First-principles data

TiGe (F-43m, No. 216) by DFT-PBEsol (remark: without LO-TO splitting) => highest zone-center phonon 252 cm-1
Co2Pt2PdNi (C2/m, No. 12) by SevenNet-0 (machine-learned potential) => bulk modulus 212 GPa
SiGe3 (P-6m2) by DFT (LDA) (remark: without LO-TO splitting) => highest zone-center phonon 464 cm-1
RuAl3 (P-6m2, No. 187) by MACE-MPA-0 (machine-learned potential) => volume 15.0 Å³/atom
LiYPCl (R3m, No. 160), under biaxial strain of +1.5% in the (0001) plane by PET-MAD-S 1.6+D3(BJ) (machine-learned potential) => volume 22.1 Å³/atom
Ruddlesden-Popper Ba3Zr2S7 (I4/mmm, No. 139) by DFT-PBEsol => hole mass (harmonic mean over directions) 0.761 m_e
Ni4GeSi (Pmmn, No. 59), [010] axis strained uniaxially by +1.6% by DFT-PBE => volume 11.6 Å³/atom
ScCo3B2 (P6/mmm, No. 191), +1.5% (11-20) biaxial strain, out-of-plane dimension fixed by DFT-PBE => density of states within about 0.2 eV of the Fermi level 0.592 states/eV per atom, energy relative to the unstrained cell 7.436 meV/atom, mean in-plane stress, positive in tension 7.462 GPa
Ge2N2O (Cmc21, No. 36) by HSE06@PBE => theoretical band gap 4.00 eV
TiCoNi2Al2 (Amm2, No. 38), [010] axis strained uniaxially by -1.6% by MACE-MPA-0 (machine-learned potential) => energy relative to the unstrained cell 1.575 meV/atom, uniaxial stress, positive in tension -2.366 GPa
Co2NiSi6 (I4/mmm, No. 139), [100] axis strained uniaxially by +1% by DFT-r2SCAN => density of states within about 0.2 eV of the Fermi level 0.226 states/eV per atom, energy relative to the unstrained cell 0.982 meV/atom, uniaxial stress, positive in tension 2.415 GPa
Sn2Ge3SiN8 (C2/m, No. 12) by MACE-MPA-0 (machine-learned potential) => volume 11.0 Å³/atom
Zr2P3I3 (Pm, No. 6) by r2SCAN+D3(BJ) => density 5.087 g/cm³, mean distance to the nearest neighbour 2.634 Å, lattice constant a 5.939 Å, lattice constant b 3.865 Å, lattice constant c 9.391 Å, β of the conventional cell 96.48 °
AlCoNi (P3m1, No. 156), in the FeCoNi lattice by DFT-PBEsol => magnetic moment 0.47 μB/atom
WNbSe2Te2 (P3m1, No. 156), under biaxial strain of -1.6% in the (0001) plane by rev-vdW-DF2 => volume 23.2 Å³/atom
CdZnTe2 (P3m1, No. 156) by PET-OMat-S (machine-learned potential) => shear modulus (Hill average) 16.54 GPa, Young's modulus (Hill average) 43.23 GPa, elastic constant C11 58.94 GPa, elastic constant C12 29.01 GPa, elastic constant C13 21.26 GPa, elastic constant C33 75.87 GPa
GeSi7C8 (R3m, No. 160), under biaxial strain of +0.8% in the (0001) plane by DFT-r2SCAN => volume 10.7 Å³/atom
beta-Si3N4 (P63/m, No. 176), under biaxial strain of +2.4% in the (0001) plane by DFT-PBEsol (remark: without LO-TO splitting) => highest zone-center phonon 997 cm-1 [lab value: unstrained Si3N4 (beta, P63/m): highest zone-centre phonon 1045 cm⁻¹ (ceramic, 300 K, micro-Raman)]
spinel MgNi2O4 by WC => density of states within about 0.4 eV of the Fermi level 0.528 states/eV per atom, spin polarisation near the Fermi level 92.09 %, largest spin moment on one atom 0.792 μB
Lu2ScInN4 (I-4m2), -2.25% biaxial strain in the (110) plane by DFT-PBEsol => strain normal to the (110) plane 1.380 %
GdNi2Si3 (I4/mmm, No. 139) by PBE+U => magnetic moment 1.20 μB/atom
TiSiC2 (P3m1, No. 156), under biaxial strain of -1.5% in the (0001) plane by DFT-r2SCAN => hole mass (harmonic mean over directions) 0.673 m_e, energy relative to the unstrained cell 7.557 meV/atom, mean in-plane stress, positive in tension -6.498 GPa
V2WTi (Fm-3m, No. 225), in the V2WMo lattice by PET-OMat-S (machine-learned potential) => shear modulus (Hill average) 33.84 GPa, Young's modulus (Hill average) 95.73 GPa, elastic constant C11 249.4 GPa, elastic constant C12 154.9 GPa, elastic constant C44 27.01 GPa, Poisson's ratio (Hill average) 0.414
Ta2AsP (Imm2, No. 44), +1% (001) biaxial strain, out-of-plane dimension fixed by DFT-PBE => mean distance to the nearest neighbour 2.577 Å, shortest distance from P to its first shell of neighbours 2.544 Å, longest distance from P to its first shell of neighbours 2.588 Å
LiVO3 (R-3) by DFT-PBEsol (remark: doubtful) => theoretical band gap 2.58 eV [lab value: LiVO3 (C2/c): band gap 3.1 eV (powder, 295 K, diffuse reflectance)]
KSbO3 (R-3, No. 148) by LAK => volume 15.4 Å³/atom [lab value: volume 15.11 Å³/atom (diffraction)]
wurtzite InSb (P63mc, No. 186), under biaxial strain of +3.6% in the (11-20) plane by rSCAN => volume 37.1 Å³/atom [lab value: unstrained InSb (F-43m): volume 33.85 Å³/atom (diffraction)]
luzonite-type In3GaAs4 (P-43m, No. 215) by MACE-MPA-0 (machine-learned potential) (remark: without LO-TO splitting) => highest zone-center phonon 221 cm-1
YGa2 (P6/mmm, No. 191) by PW91 => volume 21.2 Å³/atom [lab value: volume 21.10 Å³/atom (diffraction)]
Na2CoCrO4 (P-3m1) by DFT-PBEsol => magnetic moment 0.38 μB/atom
NbMoN2 (P-6m2, No. 187) by DFT-PBEsol => volume 10.1 Å³/atom
NbCu (P63/mmc) by DFT-PBE => resistivity times mean free path, ρλ (along c) 26.05 10⁻¹⁶ Ω m², Poisson's ratio (Hill average) 0.413